{"compound": "TiNbCN", "space_group": "P4/mmm", "method": "r2SCAN+D3(BJ)", "elastic constant C13 [GPa]": 136.9, "elastic constant C33 [GPa]": 687.9, "elastic constant C44 [GPa]": 183.2, "Poisson's ratio (Hill average)": 0.218, "longitudinal speed of sound in a polycrystal [km/s]": 9.420, "transverse speed of sound in a polycrystal [km/s]": 5.655, "lab value": "TiNbCN (alloy, Fm-3m): Poisson's ratio 0.22 (sound velocity)"}
{"compound": "rock-salt SrTe", "space_group": "Fm-3m", "system": "+1.6% biaxial strain in the (001) plane, other dimensions held", "method": "GW (G₀W₀@PBE)", "computed band gap [eV]": 2.88, "lab value": "unstrained SrTe (Fm-3m): smallest direct gap 3.6 eV (optical spectroscopy)"}
{"compound": "rock-salt CaSe", "system": "-3% biaxial strain in the (001) plane, other dimensions held", "method": "GW (G₀W₀@PBE)", "computed smallest direct gap [eV]": 4.395, "lab value": "unstrained CaSe (NaCl type, Fm-3m): smallest direct gap 4.9 eV (single crystal, 2 K, direct gap at X point)"}
{"compound": "TiWAlC", "space_group": "P63mc", "method": "PBEsol", "phonon-limited resistivity at 300 K [μΩ cm]": 22.0}
{"compound": "V", "space_group": "Im-3m", "system": "at 12 GPa", "method": "r2SCAN", "density of states within about 0.2 eV of the Fermi level [states/eV per atom]": 1.565, "mean Fermi velocity [10⁵ m/s]": 4.408, "Drude plasma energy (mean over directions) [eV]": 8.719, "resistivity times mean free path, ρλ (mean over directions) [10⁻¹⁶ Ω m²]": 3.339, "lab value": "V (Im-3m) at ambient pressure: plasma energy 5.16 eV (Drude fit by eye to infrared optical constants)"}
{"compound": "w-InN", "method": "PBE", "volume [Å³/atom]": 16.3, "lab value": "volume 15.39 Å³/atom (diffraction)"}
{"compound": "AuCu3-type ScIn3", "space_group": "Pm-3m", "system": "on the lattice of YIn3", "method": "PBEsol", "mean distance to the nearest neighbour [Å]": 3.229, "mean distance from the Sc site to its 12 nearest neighbours [Å]": 3.229}
{"compound": "zinc-blende BN", "method": "PBEsol", "mean electron effective mass [m_e]": 0.38}